Calculated properties

Fe$_2$Ba$_2$OS$_2$F$_2$ [I4/mmm] / r²SCAN / calculated energy gap 0.7 eV
enargite Cu$_3$AsS$_4$ / r²SCAN+rVV10 / volume per atom 18 Å^3/atom; vs experiment: volume = 18.27 Å³/atom (diffraction)
Ga$_2$Sc$_4$O [I4/mmm] / HSE (remark: without scattering by electrons; metallic, and in good metals electrons carry most of the heat; the lattice part leaves out scattering by electrons, so may be too high) / κ$_{lat}$ (a axis, 300 K, HSE06 BTE) 8.09 W m-1 K-1 / b-axis lattice thermal conductivity at room temperature (HSE06, phonon BTE) 8.09 W m-1 K-1 / lattice thermal conductivity along the c axis at room temperature (BTE, HSE06) 2.43 W m-1 K-1 / mean phonon thermal conductivity κ$_{ph}$ at room temperature for isotopically pure material (Boltzmann transport, HSE06) 6.25 W m-1 K-1 / phonon thermal conductivity κ$_{ph}$ at room temperature in the best heat-conducting direction, calculated with HSE06 8.09 W m-1 K-1
Ca3Cu2O5 [Immm] / r²SCAN+U / net spin moment 0.0 μB per atom
Ti$_4$CrN$_5$ [I4/mmm] / r²SCAN / crystal density 5.55 g cm⁻³ / energy relative to competing phases 16 meV/atom / E$_{coh}$ 6.33 eV/atom / total density of states (TDOS) at E$_F$ 0.35 per eV per atom
GaAgGeO$_4$ [R3c] / r²SCAN / rigidity modulus 17 GPa / modulus of elasticity 44 GPa
ZrSc$_2$N$_3$ [Immm] / r²SCAN / intrinsic coherence length ξ$_0$ from r²SCAN 3729 nm / clean-limit London penetration depth (r2SCAN) 41 nm / r2SCAN-calculated λ × mean-squared phonon energy 891 meV² / logarithmic average phonon frequency ω$_{log}$ in r2SCAN 44.9 meV
CdBaF$_4$ [Cmc2$_1$] / BSE on r²SCAN / X-ray linear dichroism (XLD) at the fluorine K edge 2.95 Mb / energy of the first F K-edge peak below the conduction band minimum (BSE) 0.9 eV
In$_2$SrP$_2$ [P6$_3$/mmc] / r²SCANh / static dielectric constant κ 15
BaZn$_2$As$_2$O$_8$ [P2$_1$/c] / r²SCAN / crystal density 4.36 g cm⁻³ / energy relative to competing phases -26 meV/atom / E$_{coh}$ 4.46 eV/atom
ScYSe$_2$(01$\bar{1}$8) [R3m] / r²SCAN+rVV10 / specific surface energy 1.1 J m⁻²
Sn$_2$La$_2$O$_7$ [Fd$\bar{3}$m], temperature: 300, mass of: La, mass: 175.0 / Boltzmann equation in PET-MAD, on a structure that the potential relaxed and DFT didn't, with La's mass set to 175 / average κ$_L$ at room temperature (MLIP, BTE, one element's mass modified) 5.31 W m-1 K-1 / κ$_L$ along the highest-κ$_L$ direction with one element's mass modified (BTE, MLIP, 300 K) 5.31 W m-1 K-1 / Boltzmann-transport lattice thermal conductivity κ$_l$ along the poorest-conducting direction at room temperature from a machine-learned force field after mass substitution on one element 5.31 W m-1 K-1 / lattice thermal conductivity anisotropy ratio κ$_{max}$/κ$_{min}$ at room temperature (BTE, machine-learned potential, one element's mass changed) 1.00 / MLIP-BTE mean phonon thermal conductivity κ$_{ph}$ at room temperature with no isotopic disorder and the atomic mass of one element replaced 5.33 W m-1 K-1 / average phonon linewidth-to-frequency ratio at room temperature from the Boltzmann transport equation using a machine-learned potential with the mass of one element altered 2.00 %
Sn$_5$Cu$_6$Y$_3$ [Immm] / isotropic Eliashberg theory in r²SCAN / isotropic Eliashberg T$_c$ 0.0 K
Y4RuIn3 [Im-3m] / r²SCAN / rigidity modulus 37 GPa / modulus of elasticity 96 GPa
IrNi$_3$Dy$_4$ [Pmm2] / r²SCAN / bulk modulus 90 GPa
chalcopyrite MgSiAs$_2$ / r²SCAN / largest principal value of the r2SCAN BTE lattice thermal conductivity tensor at room temperature 21.45 W m-1 K-1 / proportion of κ$_{lat}$ remaining with grain-boundary scattering in 50 nm grains at room temperature (r²SCAN meta-GGA) 29.4 %
IrCaO$_3$ [Cmcm] / r²SCAN (remark: the magnetic order is undecided) / highest magnetic moment on any atom 0.41 μ_B / magnetic polarization J 0.00 T / absolute spin polarisation at the Fermi level 0.00 % / energy change from FM to the most stable non-FM ordering -2 meV per magnetic atom; vs experiment: saturation moment per atom = 0.008 μB (polycrystal, 5 K, SQUID magnetometry)
Mn5(AsO4)3Cl [P63/m], temperature: 300, mass of: Cl, mass: 195.0 / Boltzmann equation in r²SCAN+U, with Cl's mass set to 195 / mean phonon Γ/ω at room temperature (r2SCAN+U BTE, atomic mass of one species altered) 3.51 % / relative coherence contribution to the lattice thermal conductivity at room temperature (BTE, r2SCAN+U, mass of one element modified) 22.53 % / 4ph share of the total scattering rate of heat-carrying phonons at room temperature (r2SCAN+U phonon BTE, mass substitution on one element) 7.9 % / κ-weighted median phonon MFP at room temperature with mass substitution on one element (Boltzmann transport, r2SCAN with Hubbard U) 25.5 nm
In$_3$Te$_2$ [R$\bar{3}$m] / r²SCAN / E$_{form}$ -0.3 eV/atom
spinel Mn$_2$CoO$_4$(211) / r²SCAN / specific surface energy 1.2 J m⁻²
CoFeB [Fmmm] / r²SCAN / E$_{form}$ -0.2 eV/atom
Nb$_3$TiO$_6$ [R$\bar{3}$] / r²SCAN+U+rVV10 / crystal density 5.40 g cm⁻³ / energy relative to competing phases -38 meV/atom
Sc$_3$Te$_2$Se$_2$ [C2/m] / Ziman's formula (on r²SCAN's electron-phonon coupling, with PBEsol's spin-orbit correction) / d ln ρ$_e$-ph/dT at room temperature (r2SCAN, SOC-corrected where applicable) 0.362 % per K
PbCo$_2$H$_3$P$_3$O$_9$ [R3m] / r²SCAN+U / net spin moment 0.0 μB per atom
ordered Cd$_{0.8}$Zn$_{0.2}$Se [I$\bar{4}$] / HSE / calculated minimum vertical gap between the valence and conduction bands 1.62 eV / calculated band gap with SOC 1.48 eV
GaZnPt$_2$(331) [Fm$\bar{3}$m] / r²SCAN+rVV10 / specific surface energy 1.3 J m⁻²
Al$_4$Hf$_3$C$_6$(0001) [R$\bar{3}$m] / r²SCAN / specific surface energy 1.2 J m⁻²
Ga4SiSb2Se [I-42m] / strained cells' levels (r²SCAN, without spin-orbit coupling) / hole deformation potential Ξ$_h$ 2.0 eV
D019 PtCo$_3$ [P6$_3$/mmc] / r²SCAN / bulk modulus 229 GPa
BiSc$_2$O [P4/nmm] / r²SCAN, from the optical spectrum / intraband plasma energy ħω_p 2.41 eV
InKTe$_2$ [I4/mcm] / G₀W₀@r²SCAN (with r²SCAN's spin-orbit coupling added) / calculated direct bandgap E$_g$,dir (G0W0 with SOC) 2.40 eV / calculated G₀W₀+SOC gap difference E$_g$(direct) − E$_g$(fundamental) 0.36 eV
Zn2SiSe4 [I-4], temperature: 300 / r²SCAN / largest principal value of the r2SCAN BTE lattice thermal conductivity tensor at room temperature 7.65 W m-1 K-1 / mean κ$_{lat}$ at room temperature with no phonon–isotope scattering (r2SCAN phonon BTE) 7.44 W m-1 K-1 / four-phonon (4ph) share of scattering among the phonons responsible for heat transport at room temperature from the Peierls–Boltzmann equation in r2SCAN 6.8 % / MFP below which phonons contribute 50% of κ$_{lat}$ at room temperature (r²SCAN, BTE) 96.1 nm / κ$_L$ along a at room temperature (BTE, r2SCAN) 7.65 W m-1 K-1 / r2SCAN lattice thermal conductivity κ$_L$ in the b direction at room temperature from the phonon Boltzmann equation 7.65 W m-1 K-1